DFT results

Formula  Symmetry  lab value  Method  Remark  Result
MgTi2Sn  P42/mmc, No. 131  -  DFT-r2SCAN  -  computed band gap 0.0 eV
Hf3Nb2Os4Pd  P4/mmm  -  DFT-r2SCAN  -  density 15.66 g/cm³; energy above competing phases 115 meV/atom; cohesive energy 7.37 eV/atom; states at Fermi level 0.49 per eV per atom
CeBiNSe2  P4/nmm  -  r2SCAN+rVV10  -  energy of formation -1.2 eV/atom
K4CrS3  Cc, No. 9  -  DFT-r2SCAN  -  energy of formation -1.1 eV/atom
Li7Pr2C  P21/m  -  r2SCAN+rVV10  -  energy of formation 0.0 eV/atom
RbAl2AsO6  P-31m, No. 162  -  DFT-HSE06  -  computed band gap 5.9 eV
pyrochlore manganese pyroantimonate  -  -  PBEsol+DMFT at 600 K  -  magnetic ions' share of the states at the poorer edge of that gap 0.0 %
Bi2Se2S  Pnma, No. 62  -  DFT-HSE06  -  computed band gap 1.7 eV
lutetium nickelate (LuNiO3)  Pnma, No. 62  LuNiO3 (P21/c): volume 10.31 Å³/atom (diffraction)  DFT-PBE  -  volume 10 Å³/atom
Tl2Hf(BO3)2  R-3m, No. 166  -  DFT-HSE06  -  volume 15 Å³/atom
Tm4N2S3  C2/m, No. 12  -  DFT-HSE06  4f levels left out  computed band gap 2.3 eV
Cs3NiO4  P21/m, No. 11  -  r2SCAN+rVV10  -  energy of formation -1.2 eV/atom
LaNiO3  I4/mcm, No. 140  LaNiO3 (R-3c): volume 11.25 Å³/atom (diffraction)  r2SCAN+U  -  volume 11 Å³/atom
CsCl-type SmRh  -  -  DFT-r2SCAN  4f moments left out  net moment 0.0 μB/atom
AlTaO4  I41md  -  DFT-r2SCAN  -  shear modulus 129 GPa; Young's modulus 328 GPa
HoBi3  Cmcm, No. 63  -  a learned potential, on a structure that the potential relaxed and DFT didn't  -  volume by a learned potential, on a structure that it relaxed and DFT didn't 30.63 Å³ per atom; formation energy by a learned potential, on a structure that it relaxed and DFT didn't -0.379 eV per atom; energy above rivals by a learned potential, on a structure that it relaxed and DFT didn't 133 meV per atom